Calculated properties

DFT (PBEsol) run on tetragonal Nb2CoIrNi8 in P-4m2, No. 115, uniaxial strain ε = +1.6% along [100] finished: c lattice constant = 6.514 Å, mass per unit volume = 10.65 g/cm3, mean nearest-neighbor separation = 2.432 Å, minimum first-shell coordination distance d_min of Nb = 2.701 Å, maximum first-shell Nb–neighbour separation r_max = 2.873 Å, average lateral strain = -0.445 %
HSE06 hybrid DFT run on GeZrTi2O8 in P422 finished: calculated Eg = 1.87 eV
r2SCAN meta-GGA run on tetragonal Sr4CdS5 in I4/mmm, No. 139 finished: conduction-band effective mass = 0.37 mₑ
r2SCAN meta-GGA run on trigonal MoRu6Co3 in P3m1, No. 156, biaxial ε∥ = +2%, (10-10) plane finished: mean atomic volume = 13.4 Å³/atom
HSE06 hybrid DFT run on Ca4Bi2O in I4/mmm, +4.5% biaxial strain in the (100) plane finished: calculated Eg = 1.17 eV
r2SCAN meta-GGA run on orthorhombic VPd4Au3 in Fmmm, No. 69, biaxial ε∥ = -1%, (001) plane finished: mean atomic volume = 15.7 Å³/atom
r2SCAN meta-GGA run on cubic PuZn2 in Fd-3m, No. 227 finished: density of states within about 0.2 eV of the Fermi energy = 1.445 states/eV per atom, near-EF spin polarization = 63.09 %, highest spin magnetic moment among all atomic sites = 5.313 μB
r2SCAN meta-GGA run on α-tungsten monoboride, pressure: 10 GPa finished: mean atomic volume = 10.1 Å³/atom [observed: WB (I41/amd) at ambient pressure: volume = 10.27 Å³/atom (diffraction)]
DFT (PBEsol) run on K2SiBr6 in I4/m finished: conduction-band effective mass = 0.47 mₑ
HSE06 hybrid DFT run on trigonal LaYCN2O2 in P3m1, No. 156 finished: conduction-band effective mass = 0.84 mₑ
rVV10 run on triclinic Pt4SeS5Te2 in P1, No. 1 finished: density of states within about 0.4 eV of the Fermi energy = 0.272 states/eV per atom
rMS-RPBEl run on monoclinic As2SSe2 in C2/m, No. 12, pressure: 2 GPa finished: median optical transition energy = 2.749 eV